According to r2SCANh, orthorhombic LiCuVO4 has an enthalpy of formation of -2.06 eV/atom. At the revPBE+D3 level, α-La2S3 shows an enthalpy of formation of -2.34 eV/atom. In the lab, it shows a formation enthalpy of -1184 kJ/mol, or -2.454 eV per atom. At the PET-MAD (a learned potential that was trained on r2SCAN), at its own relaxed structure and not DFT's level, YAu3 in No. 59 shows an enthalpy of formation of -0.75 eV/atom. At the r2SCAN, corrected for spin-orbit coupling level, LaAuSb2 in P4/nmm shows an enthalpy of formation of -0.87 eV/atom. According to r²SCAN, Ag2WO4 in No. 34 has an enthalpy of formation of -1.41 eV/atom. In the lab, Ag2WO4 (phase not stated) shows a formation enthalpy of -221.2 kcal/mol (298 K). At the vdW-DF3-opt2 level, alpha-ThC2 shows an enthalpy of formation of -0.33 eV/atom. When it is measured, the formation enthalpy is -117 kJ/mol (α, monoclinic). At the BEEF-vdW level, Nb3Br8 in R-3m shows an enthalpy of formation of -0.92 eV/atom. At the HSE06, corrected for spin-orbit coupling level, Nb2SnC MAX phase in P63/mmc shows an enthalpy of formation of -0.54 eV/atom. At the SCAN level, Zn3In2S6 in No. 156 shows an enthalpy of formation of -0.78 eV/atom. At the r²SCAN level, tetragonal Mn2Sb shows an enthalpy of formation of -0.17 eV/atom. When it is measured, the formation enthalpy is -27.6 kJ/mol (powder, 298 K, high-temperature direct synthesis calorimetry). According to optB88-vdW, TeI4 in No. 141 has an enthalpy of formation of -0.10 eV/atom. Experimentally, TeI4 (phase not stated) has a formation enthalpy of -42 kJ/mol (298 K, e.m.f. of galvanic cells). At the B3LYP level, orpiment (As2S3) (remark: it relaxed far from the starting structure) shows an enthalpy of formation of -0.16 eV/atom. Experimentally, it has a formation enthalpy of -92 kJ/mol, or -0.19 eV per atom (with the value derived for the crystal, at 298 K, by fluorine combustion calorimetry). At the PBE+D3 level, shandite-type Co3Sn2S2 shows an enthalpy of formation of -0.43 eV/atom. According to GGA-PBEsol, Ba3ThSe7 in No. 44 has an enthalpy of formation of -1.66 eV/atom. According to PET-OMATPES (a learned potential that was trained on r2SCAN), at its own relaxed structure and not DFT's, YbAl2 in No. 227 has an enthalpy of formation of -0.48 eV/atom. According to GGA-PBE, Mg3Sb2 in No. 164 has an enthalpy of formation of -0.37 eV/atom. Measurements on Mg3Sb2 (P-3m1) find a formation enthalpy of -240 kJ/mol (298 K, thermochemical tables). At the GGA-PBEsol level, cubic Y2O3 in No. 206 shows an enthalpy of formation of -3.66 eV/atom. Measurements on it find a formation enthalpy of -1905.3 kJ/mol (298 K). At the HSEsol level, cubic RbBH4 in No. 216 shows an enthalpy of formation of -0.43 eV/atom. When RbBH4 (Fm-3m) is measured, the formation enthalpy is -246 kJ/mol (298 K). According to PET-MAD (a learned potential that was trained on r2SCAN), at its own relaxed structure and not DFT's, MgAl2O4 spinel in No. 227 has an enthalpy of formation of -3.26 eV/atom. Experimentally, it has a formation enthalpy of -2299.1 kJ/mol (298.15 K, oxide melt solution calorimetry). According to rev-vdW-DF2, CsCl-type TmCd in No. 221 has an enthalpy of formation of -0.33 eV/atom. At the revPBE level, barite (BaSO4) shows an enthalpy of formation of -2.08 eV/atom. In experiments on it, the formation enthalpy is -1465 kJ/mol (298.15 K). According to revTPSS, beta-K3AlF6 has an enthalpy of formation of -3.14 eV/atom. In the lab, K3AlF6 (I41/a) shows a formation enthalpy of -3358.1 kJ/mol, or -3.4804 eV/atom. According to PBE+D3, C14 HfAl2 in No. 194 has an enthalpy of formation of -0.47 eV/atom. At the LDA level, orthorhombic OsB2 in No. 59 shows an enthalpy of formation of -0.22 eV/atom.